First-principles data

Compound & Space group & System & Theory & Remark & Result & experiment \\
\hline
CaNiGeSi$_{2}$ & I4mm, #107 & - & r²SCAN & without LO-TO splitting & highest optical phonon frequency at Γ 351 cm^-1 & - \\
Hf$_{3}$NbS$_{8}$ & P$\bar{3}$m1, #164 & - & r2SCAN+rVV10 & - & volume per atom 21.6 Å³ per atom & - \\
Al$_{2}$LaPtGa & I4mm, #107 & - & r²SCAN & - & volume per atom 20.1 Å³ per atom & - \\
YSc$_{2}$In$_{2}$N$_{5}$ & I4/mmm, #139 & - & optB86b-vdW & doubtful: it includes the strain energy of another functional's geometry & heat of formation -1.15 eV atom⁻¹ & - \\
Nb$_{3}$Si$_{5}$As & C2, #5 & - & HSE06 & - & heat of formation -0.58 eV atom⁻¹ & - \\
Ni$_{3}$Sn & P6$_{3}$/mmc, #194 & - & HSEsol+SOC & - & volume per atom 12.1 Å³ per atom & volume 12.89 Å³/atom (diffraction) \\
L12 TiPd$_{3}$ & - & +2% (001) biaxial strain & revTPSS & - & volume per atom 14.8 Å³ per atom & unstrained TiPd3 (Pm-3m): volume 13.94 Å³/atom (diffraction) \\
Pb$_{3}$SnSTe$_{3}$ & R3m, #160 & - & PET-MAD-S 1.6 (machine-learned potential) & - & G$_{VRH}$ 22.79 GPa; E$_{VRH}$ 57.89 GPa; single-crystal elastic constant C11 70.63 GPa; single-crystal elastic constant C12 22.76 GPa; single-crystal elastic constant C13 32.43 GPa; single-crystal elastic constant C33 61.07 GPa & - \\